O6 Sr2 Ti1 Zr1 [Pmm2, #25] by rSCAN (remark: doubtful) -> direction-averaged hole mass m$_{h}$ (harmonic mean) 1.465 m_e
ordered Ge$_{1.5}$Si$_{1.5}$N$_{4}$ [C2, #5], (100)-plane biaxial strain: -1% by DFT-PBEsol (remark: doubtful) -> direction-averaged hole mass m$_{h}$ (harmonic mean) 1.335 m_e
SiO2 [P6222] by GLLB-SC (remark: doubtful: the differences between the cells may be largely numerical noise or rounding) -> direction-averaged hole mass m$_{h}$ (harmonic mean) 5.371 m_e
Mn1 Re1 S4 [P$\bar{1}$, #2], -1.5% [001] uniaxial strain by PBE+D3(BJ) (remark: doubtful) -> direction-averaged hole mass m$_{h}$ (harmonic mean) 1.402 m_e
Al6 Ga1 O12 Y1 [P1, #1] by DFT-PBE -> direction-averaged hole mass m$_{h}$ (harmonic mean) 4.303 m_e
ordered In$_{0.5}$Al$_{1.5}$O$_{3}$ [Cm, #8] by DFT (LDA) -> direction-averaged hole mass m$_{h}$ (harmonic mean) 5.486 m_e
Al6 As1 P5 [Cm, #8] by WC -> direction-averaged hole mass m$_{h}$ (harmonic mean) 0.294 m_e
KBiCl4, sheet by RPBE+D3 -> direction-averaged hole mass m$_{h}$ (harmonic mean) 4.716 m_e
Ge2SiN4 [Cc], -0.5% biaxial strain in the (001) plane by DFT-PBEsol (remark: doubtful) -> direction-averaged hole mass m$_{h}$ (harmonic mean) 1.381 m_e
F6 K1 Na1 Zn2 [Fm$\bar{3}$m, #225] by LAK (remark: doubtful) -> direction-averaged hole mass m$_{h}$ (harmonic mean) 1.163 m_e
Al2 N5 Sc2 Y1 [R3m, #160] by DFT-PBE -> direction-averaged hole mass m$_{h}$ (harmonic mean) 0.437 m_e
Ga1 N2 Y1 [P3m1, #156] by DFT (LDA) (remark: doubtful) -> direction-averaged hole mass m$_{h}$ (harmonic mean) 1.660 m_e
As2 Ga3 N1, two-dimensional crystal by DFT-r2SCAN -> direction-averaged hole mass m$_{h}$ (harmonic mean) 0.604 m_e
Ge1 O4 Zn3 [P3m1, #156] by AM05 -> direction-averaged hole mass m$_{h}$ (harmonic mean) 2.220 m_e
Bi4 Ge1 S8 Sn1 [C2/m, #12] by vdW-DF-C09 -> direction-averaged hole mass m$_{h}$ (harmonic mean) 0.166 m_e
In1 N1 O4 [P3$_{1}$21, #152] by DFT-r2SCAN (remark: doubtful) -> direction-averaged hole mass m$_{h}$ (harmonic mean) 6.820 m_e
Hg1 S6 Zn5 [P3m1, #156], keeping the Cd$_{5}$HgS$_{6}$ lattice by GLLB-SC -> direction-averaged hole mass m$_{h}$ (harmonic mean) 0.525 m_e
HfGeSi2O8 [Immm] by PBEsol+U -> direction-averaged hole mass m$_{h}$ (harmonic mean) 1.502 m_e
O6 Sn1 Sr1 Ti2 [P4/mmm, #123] by LDA (VWN) (remark: doubtful) -> direction-averaged hole mass m$_{h}$ (harmonic mean) 0.842 m_e
β-Ga$_{2}$Se$_{3}$ by GLLB-SC -> direction-averaged hole mass m$_{h}$ (harmonic mean) 0.405 m_e
Al1 Ga6 In1 P8 [Pm, #6] by DFT-PBE -> direction-averaged hole mass m$_{h}$ (harmonic mean) 0.223 m_e
GaPSe4 [I-4] by RPBE (remark: doubtful) -> direction-averaged hole mass m$_{h}$ (harmonic mean) 1.029 m_e
Ba3 O9 Sn1 Ti2 [P4/mmm, #123] by DFT-PBE (remark: doubtful) -> direction-averaged hole mass m$_{h}$ (harmonic mean) 1.380 m_e
cubic BaZrO$_{3}$ by DFT-PBE (remark: doubtful) -> direction-averaged hole mass m$_{h}$ (harmonic mean) 1.266 m_e
Al1 Ga1 In2 N8 Sc4 [Cm, #8], +4.5% [010] uniaxial strain by DFT (LDA) -> direction-averaged hole mass m$_{h}$ (harmonic mean) 0.583 m_e
Al5 N6 Y1 [P2/m, #10] by DFT-PBEsol -> direction-averaged hole mass m$_{h}$ (harmonic mean) 0.512 m_e
In1 O3 Sc1 [P6$_{3}$/mmc, #194], keeping the ScGaO$_{3}$ lattice by mBJ -> direction-averaged hole mass m$_{h}$ (harmonic mean) 1.462 m_e
Mg2CaHgO4 [R3m], at 10 GPa by PBE+D3(BJ) (remark: doubtful) -> direction-averaged hole mass m$_{h}$ (harmonic mean) 1.516 m_e
Ge1 N4 Si2 [P2$_{1}$/m, #11], +1.2% shear deformation between [100] and [010] by DFT-PBE -> direction-averaged hole mass m$_{h}$ (harmonic mean) 1.151 m_e, strain energy 0.415 meV per atom, stress in shear 0.977 GPa
MgCr2O4 [Fd-3m] by SCAN (remark: not the ground state) -> direction-averaged hole mass m$_{h}$ (harmonic mean) 2.626 m_e, max. atomic spin moment m$_{s}$ 2.863 μB [observed: ordered moment = 2.2 μB (spinel, for Cr)]
K4LiInF8 [C2/m] by PBE+D4 (remark: doubtful) -> direction-averaged hole mass m$_{h}$ (harmonic mean) 5.939 m_e
ordered Al$_{0.5}$Ga$_{1.5}$O$_{3}$ [R3, #146], biaxially strained by +2% in the (0001) plane, cell otherwise fixed by PBE+D3 -> direction-averaged hole mass m$_{h}$ (harmonic mean) 1.694 m_e, strain energy 12.58 meV per atom, average of the two in-plane principal stresses (tension taken as positive) 9.963 GPa